Simulation summary

| Formula | Symmetry | System | Functional | V/N [Å³ per atom] | lab value |
|---|---|---|---|---|---|
| WAlSe3S | Amm2 | - | PBEsol | 21 | - |
| SnPbTi2O6 (tin lead titanium oxide) | I4mm | - | vdW-DF2 | 15 | - |
| ordered Lu2Te2.5S0.5 | Pm | - | vdW-DF2 | 35 | - |
| Zr2N2Se | P63/mmc | -0.5% biaxial strain in the (0001) plane | PET-OMAD-S+D3(BJ) (machine-learned potential) | 14 | - |
| InAlO3 (indium aluminum oxide) | Pm-3m | - | SevenNet-l3i5 (machine-learned potential) | 10 | - |
| SrZnO2 (strontium zinc oxide) | R-3m | -1% biaxial strain parallel to (10-10) | r2SCAN+D4 | 18 | unstrained SrZnO2 (Pnma): volume 13.90 Å³/atom (diffraction) |
| Zr2PtSi2 | Immm | - | r2SCAN | 17 | - |
| chalcopyrite ZnSnP2 | - | - | PBEsol | 22 | - |
| Zn7S3Te4 | Imm2 | - | Stillinger-Weber (force field) | 25 | - |
| intermetallic SrCaAl | P4/nmm | - | r2SCAN | 36 | - |
| wurtzite CdTe | - | -0.75% biaxial strain parallel to (11-20) | r2SCAN | 35 | unstrained CdTe (F-43m): volume 34.01 Å³/atom (diffraction) |
| LiLu2RuO6 (lithium lutetium ruthenium oxide) | P21/c | - | HSE06 | 11 | - |
| Sr2Ni2Ru2Si3Ge | C2 | - | r2SCAN-L | 18 | - |
| SrCo2Al9 | P6/mmm | - | WC | 17 | - |
| SrCaAuSb | F-43m | +0.75% uniaxial strain along [100] | PET-OMAD-S (machine-learned potential) | 27 | - |
| VW | Fd-3m | - | PET-OMAD-S (machine-learned potential) | 14 | - |
| In4As3Bi | P-43m | - | PBEsol | 30 | - |
| CuAl4 | I4/mmm | - | LDA | 14 | - |
| WTiC2 (tungsten titanium carbide) | P31m | - | rev-vdW-DF2 | 11 | - |
| Na3CdH5 (sodium cadmium hydride) | I4/mcm | - | PBEsol | 13 | - |
| ReMoS4 | Amm2 | - | HSE06+D3(BJ) | 17 | - |
| intermetallic SrCuIn2Sn | I4mm | - | SevenNet-0 (machine-learned potential) | 26 | - |
| Sn2SiGe5 | Cm | +2% biaxial strain in the (001) plane | HSE06 | 26 | - |
| Sn3TaC (tin tantalum carbide) | Pm-3m | - | SevenNet-l3i5 (machine-learned potential) | 21 | - |